revPBE gives TaFe2 in P63/mmc an atomic volume of 13.2 A^3/atom. optB88-vdW predicts that dimanganese silicate olivine has a ΔHf of -2.16 eV per atom. As measured, it has a formation enthalpy of -1728 kJ/mol (tephroite, 298 K). GGA-PBEsol predicts that cubic barium metastannate has a second-order elastic constant C33 of 284 GPa, a second-order elastic constant C44 of 94.7 GPa and a second-order elastic constant C66 of 94.7 GPa. PBE+D3 predicts that Gd2Ba3P4S16 in Pbcn, #60 has an a-axis length of 18.983 angstrom, a b of 10.212 angstrom and a lattice constant c of 12.570 angstrom. In experiments on it, a = 19.127, b = 10.28, c = 12.648 Å (293 K, diffraction, on the paper's own axes).